1. rhombohedral Ni3C: r2SCAN meta-GGA a-axis length of the hexagonal cell 4.551 Å, hexagonal lattice constant c 12.833 Å
2. wurtzite AlN with Sc on 16.7% of the cation sites, (0001) film at -1% biaxial strain, one quasi-random Al40Sc8N48 cell: DFT-LDA (remark: not checked against measurements) cell length a 3.131 Å, cell length c 4.999 Å
3. sphalerite-structure AlN:In (50 at.% of cations), relaxed lattice parameters and positions (zero stress), one Al24In24N48 SQS, no configurational averaging: r²SCAN+rVV10 (remark: not checked against measurements) cell length a 4.667 Å
4. In-substituted wurtzite AlN (16.7% cation-site substitution), relaxed lattice parameters and positions (zero stress), one Al40In8N48 SQS, no configurational averaging: DFT-LDA (remark: not checked against measurements) cell length a 3.153 Å, cell length c 5.073 Å
5. (Ca, Ge) co-doped layered hexagonal GaN with 8.33% Ca and 8.33% Ge on the cation sites, layers held flat, relaxed lattice parameters and positions (zero stress), one Ga40Ca4Ge4N48 SQS, no configurational averaging: DFT (PBEsol) (remark: not checked against measurements) cell length a 3.379 Å, cell length c 4.621 Å
6. wurtzite AlN with Mg on 16.7% of the cation sites and Ta on 8.33% of the cation sites, (0001) film at +1% biaxial strain, one quasi-random Al36Mg8Ta4N48 cell: r²SCAN+rVV10 (remark: not checked against measurements) cell length a 3.212 Å, cell length c 4.982 Å
7. wurtzite GaN with Li on 12.5% of the cation sites and Ta on 12.5% of the cation sites, stress-free, one quasi-random Ga36Li6Ta6N48 cell: HSE06 hybrid DFT (remark: not checked against measurements) cell length a 3.256 Å, cell length c 5.103 Å
8. zinc blende Al0.83Sc0.17N with Y on 12.5% of the cation sites, stress-free, one quasi-random Al34Sc8Y6N48 cell: DFT-LDA (remark: not checked against measurements) cell length a 4.522 Å
9. Ga-substituted wurtzite Al0.75Sc0.25N (50% cation-site substitution), relaxed lattice parameters and positions (zero stress), one Ga24Sc12Al12N48 SQS, no configurational averaging: HSE06 hybrid DFT (remark: not checked against measurements) cell length a 3.253 Å, cell length c 5.144 Å
10. SrSn [Cmcm], axis convention c < a < b: DFT (PBEsol) cell length a 5.004 Å, cell parameter along the b axis 12.004 Å, cell length c 4.477 Å; vs experiment: a = 5.064, b = 12.04, c = 4.494 Å (diffraction, on the paper's own axes)
11. (Mg, Ti) co-doped layered hexagonal AlN with 4.17% Mg and 4.17% Ti on the cation sites, layers held flat, relaxed lattice parameters and positions (zero stress), one Al44Mg2Ti2N48 SQS, no configurational averaging: r2SCAN meta-GGA (remark: not checked against measurements) cell length a 3.311 Å, cell length c 4.152 Å
12. wurtzite ZnO with Cd on 16.7% of the cation sites, stress-free, one quasi-random Zn40Cd8O48 cell: DFT (PBEsol) (remark: not checked against measurements) cell length a 3.289 Å, cell length c 5.289 Å